| crystal | symmetry | system | method | remark | vacuum work function [eV] | experiment |
|---|---|---|---|---|---|---|
| (010)-oriented CoPtSi₂ surface | Pmc2₁, orthorhombic | 5.9 Å thick film | DFT-r2SCAN | - | 4.71 | - |
| (101̄0)-oriented 3R-copper indium oxide surface | - | 3.8 Å thick film | DFT-PBEsol | - | 4.96 | - |
| antimony arsenide (SbAs) | R3m, rhombohedral | (112̄0) surface plane, 18.3 Å thick film | DFT (LDA) | doubtful | 4.68 | - |
| SnSiTe | P4/nmm, tetragonal | sheet, 1 layer thick | r2SCAN+rVV10 | - | 5.14 | - |
| beta-WB | Cmcm | (001) surface, 10.9 Å film | DFT-r2SCAN | - | 4.50 | - |
| (100)-oriented TiVO₄ surface | I4̄m2, tetragonal | 3.8 Å thick film | DFT-PBEsol | - | 4.65 | - |
| CaLi2 | I4/mmm | (100) surface, 17.1 Å film | DFT-PBE | - | 2.90 | - |
| (0001)-oriented Pt₂Al₃ surface | P3̄m1, trigonal | 10.5 Å thick film | DFT-PBE | - | 4.09 | - |
| (100)-oriented SrCu₂Sb₂ surface | P4/nmm, tetragonal | 11.3 Å thick film | DFT-r2SCAN | - | 3.95 | - |
| (112̄0)-oriented LuRuS₂ surface | R3̄m, rhombohedral | 5.8 Å thick film | DFT-PBE | - | 3.93 | - |
| Co2NiSi6 | P-3m1 | (11-20) surface, 3.8 Å film | DFT-PBEsol | - | 4.77 | - |
| (001)-oriented Co₅Pt surface | P2/m, monoclinic | 12.2 Å thick film | DFT-PBEsol | - | 5.20 | - |
| (100)-oriented SrNi₂Ge₂ surface | I4/mmm, tetragonal | 12.4 Å thick film | DFT-PBEsol | - | 3.92 | - |
| (110)-oriented rock-salt yttrium bismuthide surface | - | 13.2 Å thick film | DFT-r2SCAN | - | 3.83 | - |
| (0001)-oriented AuAg₃ surface | P6₃/mmc, hexagonal | 9.4 Å thick film | RPBE | - | 4.29 | - |
| (112̄0)-oriented hexagonal tantalum diboride surface | - | 9.3 Å thick film | DFT-PBEsol | - | 4.82 | TaB2 (P6/mmm): work function 4.09 eV (298 K) |
| (100)-oriented Ti₇C₂N₅ surface | C2/m, monoclinic | 9.4 Å thick film | RPBE | - | 2.67 | - |
| rhombohedral germanium selenide | - | sheet, 3 ML | DFT-PBE | doubtful | 3.60 | GeSe (Pnma): work function 5.27 eV (photoemission) |
| (112̄0)-oriented CoNiSi₄ surface | R3̄m, rhombohedral | 5.7 Å thick film | DFT-PBE | - | 4.87 | - |
| TiSnS2Se2 | Pm | sheet, 3 layers | r2SCAN+D3(BJ)-ATM | doubtful | 6.11 | - |
| (101̄0)-oriented LaPd₂Zn surface | P6₃/mmc, hexagonal | 7.6 Å thick film | DFT-r2SCAN | - | 3.17 | - |
| Ga2Al3Sb5 | Cm | (11-20) surface, 6.5 Å film | DFT-PBEsol | doubtful | 4.80 | - |
| (110)-oriented PtPdAuIn surface | Pmm2, orthorhombic | 4.8 Å thick film | DFT-PBEsol | - | 4.93 | - |
| germanium monosulfide (GeS) | - | Cl incorporated on the S sublattice in a sheet, sublattice concentration 1/16 | DFT-PBE | - | 4.06 | - |
| nickel monoboride (NiB) | Cmcm, orthorhombic | (001) surface plane, 4.5 Å thick film | DFT-PBEsol | - | 5.37 | - |
| (110)-oriented half-Heusler TiNiSi surface | - | 5.9 Å thick film | DFT-r2SCAN | - | 4.23 | - |
| MoP | P-6m2 | (11-20) surface, 9.6 Å film | DFT-PBEsol | - | 4.63 | - |
| Nb | Im-3m | (110) surface, 14.0 Å film | DFT-PBEsol | - | 4.63 | work function 4.63 eV ((110) face) |
| CdPb | R-3m | (11-20) surface, 8.5 Å film | DFT-PBEsol | - | 3.86 | - |
| ordered HfSe₀.₅S₀.₅Te | - | sheet | DFT-PBE | doubtful | 4.66 | - |
| CdO | Fm-3m | (001) surface, 7.1 Å film | DFT-PBEsol | doubtful | 4.95 | - |
| ordered W₀.₅Mo₀.₅AsI | - | sheet | DFT-r2SCAN | doubtful | 3.12 | - |